CdLi₂SiTe₄ in C2/m by HSE06+D3 => calculated minimum vertical gap between the valence and conduction bands 0.90 eV, calculated band gap with SOC 0.51 eV, density ρ 5.27 g/cc, energy relative to the most stable decomposition products 121 meV atom⁻¹
Ge₂Ta₂O₉ in C2/c by DFT-HSE06 => calculated minimum vertical gap between the valence and conduction bands 4.61 eV
InAl3N4 in Pmn21 by DFT-HSE06 => calculated minimum vertical gap between the valence and conduction bands 3.92 eV
Be₉C₃N₂ in Pnnm by r2SCANh => calculated minimum vertical gap between the valence and conduction bands 2.53 eV, density ρ 2.55 g/cc, energy relative to the most stable decomposition products 46 meV atom⁻¹
divanadium pentoxide in Pnma by DFT-HSE06 => calculated minimum vertical gap between the valence and conduction bands 3.39 eV, density ρ 2.83 g/cc, energy relative to the most stable decomposition products 9 meV atom⁻¹ [experiment: V2O5 (Pmmn): smallest direct gap 2.3 eV (powder, diffuse reflectance), density 3.357 g/cm³]
CsNbTeO6 in P4122 by DFT-HSE06 => calculated minimum vertical gap between the valence and conduction bands 3.85 eV, density ρ 5.45 g/cc, energy relative to the most stable decomposition products -84 meV atom⁻¹
SnZn₁₁Te₈Se₄ in P1 by DFT-HSE06 => calculated minimum vertical gap between the valence and conduction bands 1.79 eV
InGaAs2 in I-42d by DFT-HSE06 => calculated minimum vertical gap between the valence and conduction bands 0.78 eV, calculated band gap with SOC 0.66 eV [experiment: Ga0.5In0.5As (alloy, F-43m): band gap 0.81 eV]
Zn₂Sr₃As₂S₂ in C2/c by DFT-HSE06 => calculated minimum vertical gap between the valence and conduction bands 2.39 eV
Al₁₃Rb₅O₂₂ in R3 by DFT-HSE06 => calculated minimum vertical gap between the valence and conduction bands 4.71 eV
BiLuLaLiO₆ in P2₁ by DFT-r2SCAN => calculated minimum vertical gap between the valence and conduction bands 2.87 eV
TiCa₆O₈ in Fm-3m by DFT-HSE06 => calculated minimum vertical gap between the valence and conduction bands 5.25 eV, density ρ 3.31 g/cc, energy relative to the most stable decomposition products 19 meV atom⁻¹